Simulation summary

compound  symmetry  measured  theory  result
RbLuInF₇  P6₃  -  r2SCAN  ΔE_f -3.48 eV/atom
Sr₂MnWO₆  R3̄  -  r2SCAN  ΔE_f -2.79 eV/atom
ThTe3  P21/m  -  r2SCAN+rVV10  ΔE_f -1.14 eV/atom
CsBiO₂  Pbcm  -  r2SCAN+rVV10  cell volume per atom 23.9 Å3/atom
U₂O₅  Cmcm  -  r2SCAN+U  magnetization M 0.00 Bohr magnetons per atom
GeO₂  Cmmm  GeO2 (amorphous): density = 3.667 g/cm³; GeO2 (rutile, P42/mnm): band gap = 4.68 eV  HSE06  calculated direct band gap 2.61 eV; D_calc 5.71 g/cm^3; decomposition energy (negative if stable) 217 meV/atom
Y₃Fe₈Al  R3m  -  r2SCAN  ΔE_f -0.05 eV/atom
AgFe2Cl7  C2/c  -  r2SCAN+U+rVV10  D_calc 3.59 g/cm^3; decomposition energy (negative if stable) 47 meV/atom
Na₄BaI₅  P4/nmm  -  r2SCAN  D_calc 3.91 g/cm^3; decomposition energy (negative if stable) 25 meV/atom; atomization energy per atom 2.75 eV/atom
Sc₂Cr₃O₁₂  R32  -  r2SCAN+U  ΔE_f -2.31 eV/atom
L12 Ni3Ge  Pm-3m  -  r2SCAN  D_calc 9.37 g/cm^3; atomization energy per atom 4.70 eV/atom; total density of states (TDOS) at E_F 0.528 per eV per atom
Mn₂BiSb  P6̄m2  -  r2SCAN  D_calc 7.95 g/cm^3; decomposition energy (negative if stable) 3 meV/atom; atomization energy per atom 2.96 eV/atom; total density of states (TDOS) at E_F 0.39 per eV per atom
Zr₄GeSb₂  I4/mcm  -  PBE  ΔE_f -0.69 eV/atom
Rb₂ZrO₃  P6̄2m  -  r2SCAN+rVV10  magnetization M 0.00 Bohr magnetons per atom
UPdSb2  P4/nmm  -  r2SCAN  cell volume per atom 23.7 Å3/atom
AuBrF  Ibam  -  rev-vdW-DF2  calculated E_g 1.16 eV
TaWO₂Cl₅  Immm  -  HSE06  calculated E_g 0.00 eV
Cs2NaMoF6  Fm-3m  -  r2SCAN+U, Reuss's bound at 300 K  Reuss bound on the bulk modulus at T = 300 K calculated with r²SCAN+U 36 GPa
LiBF₄  Cmcm  LiBF4 (P3121): volume = 12.67 Å³/atom (200 K, diffraction)  r2SCAN0  cell volume per atom 10.1 Å3/atom
RbCdP  P-6m2  -  r2SCAN  r2SCAN high-frequency relative permittivity 8.03
Na2Mn3I8  R-3m  -  r2SCAN+U+rVV10  D_calc 4.43 g/cm^3; decomposition energy (negative if stable) 40 meV/atom
SrFe₂O₅  Pbam  -  r2SCAN  D_calc 4.88 g/cm^3; decomposition energy (negative if stable) 19 meV/atom; atomization energy per atom 5.12 eV/atom
Ba₂Ca(BO₃)₂  R3̄m  -  DD-r2SCANH with spin-orbit coupling  calculated E_g 7.65 eV
HfTiO4  I-4m2  -  r2SCAN  cell volume per atom 12.7 Å3/atom